DFT results

Calculations on Hf₃N₂Zr (Amm2, #38) (+1.5% (100) biaxial strain) with DFT (PBE) yield a volume of 16 A^3/atom. With PET-MAD-S 1.6+D3(BJ) (machine-learned potential), we obtain for HgPbS₂ (R3m, #160) a formation energy from the elements of -0.4 eV per atom. With DFT (PBEsol), we obtain for CdPb₃Te₄ (Pm-3m, #221) (+1.6% (001) biaxial strain) an E_strain of 6.053 meV atom⁻¹ and an average in-plane stress (σxx + σyy)/2 (tensile > 0) of 1.820 GPa. With DFT (PBEsol), we obtain for GeO₆Ti₂ (C222, #21) a formation energy from the elements of -2.6 eV per atom. With PBE+D3(BJ), we obtain for ReS₄Ti (P-6m2, #187) a mean density of states in a window of roughly ±0.2 eV centred on EF of 0.650 states/eV per atom, a near-EF spin polarization of 32.24 % and a max. atomic spin moment ms of 0.260 μB. Calculations on O₉Pb₃Ti₂Zr (Pmm2, #25) with r2SCAN meta-GGA yield a volume of 14 A^3/atom. With MACE-MPA-0 (machine-learned potential), we obtain for HfNbO₈Zr₂ (I-4, #82) (uniaxial [001] strain of -2%) an E_strain of 4.433 meV atom⁻¹ and a uniaxial stress (+ tensile, − compressive) of -6.380 GPa. Calculations on AgC₁₂Li (P6/mmm, #191) (lattice fixed to that of LiZnC₁₂) with DFT (PBE) yield a mean distance to the closest neighbouring atom of 1.700 Å and a mean distance between the silver site and the 18 closest atoms of 4.249 Å. Calculations on CNNbTa (Pmm2, #25) with DFT (PBE) yield a volume of 11 A^3/atom. Calculations on an isolated sheet of SSeSn (uniaxial strain of +0.75% in the sheet plane, transverse to the shortest primitive vector) with vdW-DF2 yield an E_strain of 0.390 meV atom⁻¹ and an in-plane uniaxial stress (+ tensile, − compressive) of 0.362 N/m. Experiment gives unstrained MgS (cubic, Fm-3m) a density of 2.68 g/cm³ (theoretical density). Calculations on rock-salt MgS (Fm-3m) (-1.5% uniaxial strain along [001]) with DFT (PBEsol) yield a crystal density of 2.719 g/cc, a mean distance to the closest neighbouring atom of 2.550 Å, a shortest S–neighbor distance in the first coordination shell of 2.550 Å, a largest S–ligand distance in the first coordination shell of 2.598 Å and a mean transverse normal strain of 0.330 %. Calculations on Ge₃Si₇ (Cm, #8) (-1% (100) biaxial strain) with Tersoff (force field) yield a volume of 20 A^3/atom. With PBE+U, we obtain for Li₂NbO₆V (R-3, #148) (lattice fixed to that of Li₂TaNbO₆) a computed band-gap energy of 1.3 eV. With HSEsol, we obtain for CsLiCuF4 (P4/mmm) a max. atomic spin moment ms of 0.818 μB. With DFT (PBE), we obtain for Pb₆S₅Se (C2/m, #12) (+1.5% (010) biaxial strain) an effective mass of electrons of 0.16 m0. Calculations on Cd₂HgSTe₂ (P3m1, #156) with PET-OMat-S (machine-learned potential) yield a polycrystalline shear modulus in the Voigt-Reuss-Hill approximation of 14.06 GPa, a Young's modulus (Voigt–Reuss–Hill average) of 37.54 GPa, a c11 of 59.64 GPa, a c12 of 27.48 GPa, a c13 of 24.97 GPa and a c33 of 66.12 GPa. With DFT (PBE), we obtain for MoTa₂Zn (Fm-3m, #225) (remark: without LO-TO splitting) a maximum zone-center phonon frequency (no LO-TO splitting) of 201 cm^-1. Calculations on Cs3MnBr5 (I4/mcm) with HSE06 hybrid DFT yield a max. atomic spin moment ms of 4.493 μB. With r2SCAN meta-GGA, we obtain for AlN₂Sc (R-3m, #166) (remark: without LO-TO splitting) a maximum zone-center phonon frequency (no LO-TO splitting) of 762 cm^-1. As measured, Pt (Fm-3m) at ambient pressure has a volume of 15.09 Å³/atom (diffraction). With revTPSS, we obtain for platinum (Fm-3m, #225) (at 4.5 gigapascals) a volume of 15 A^3/atom. With r2SCAN+D3(BJ), we obtain for Se₂Te₂TiW (P-6m2, #187) a volume of 24 A^3/atom. Measurements on LiFePO4 (olivine, Pnma) find an ordered moment of 3.8 μB (for Fe, neutron diffraction). Calculations on LiFePO4 (R-3) with DFT (PBE) (remark: not the ground state) yield a max. atomic spin moment ms of 3.307 μB. With DFT (PBE), we obtain for Fe₄P₂Si₅Zr₄ (I4/mmm, #139) a max. atomic spin moment ms of 0.000 μB. Calculations on AlGaO₃ (R-3, #148) with MACE-MPA-0+D3(BJ) (machine-learned potential) yield a volume of 9 A^3/atom. With RPBE, we obtain for GeLiMg₂ (F-43m, #216) a computed band-gap energy of 0.0 eV. Calculations on Ge7SSe3Te3 (Cm) with vdW-DF-cx (remark: doubtful: it includes the strain energy of another functional's geometry) yield a formation energy from the elements of -0.2 eV per atom. With DFT (PBE), we obtain for BaPbSn2O6 (Pmm2) (+2% biaxial strain in the (100) plane) a volume of 15 A^3/atom. Calculations on B2 PtAl (Pm-3m) (+1.5% biaxial strain in the (001) plane, other dimensions held) with PET-OMAD-S (machine-learned potential) (remark: without LO-TO splitting) yield a maximum zone-center phonon frequency (no LO-TO splitting) of 207 cm^-1. Experimentally, PbTe (Fm-3m) has a volume of 33.90 Å³/atom (diffraction). Calculations on lead telluride (Fm-3m, #225) with PET-MAD-S 1.6 (machine-learned potential) yield a volume of 35 A^3/atom. With DFT (PBEsol), we obtain for AlO₄ScZn (R3m, #160) (-3% (0001) biaxial strain) a lattice strain Δd/d0 of the (0001) planes of 2.540 %. Measurements on unstrained BaTiO3 (phase not stated) find an electron mass of 10 m_e (smallest effective mass, slightly oxygen-deficient). Calculations on rhombohedral barium titanate (uniaxial [0001] strain of -1.5%) with DFT (PBEsol) (remark: doubtful) yield an effective mass of electrons of 0.85 m0. Calculations on BiPd (P6₃/mmc, #194) (uniaxial [1-100] strain of +0.8%) with PW91 yield a mean density of states in a window of roughly ±0.2 eV centred on EF of 0.498 states/eV per atom, a Fermi-surface average of vF of 8.455 10⁵ m/s, an E_strain of 0.158 meV atom⁻¹ and a uniaxial stress (+ tensile, − compressive) of 0.276 GPa.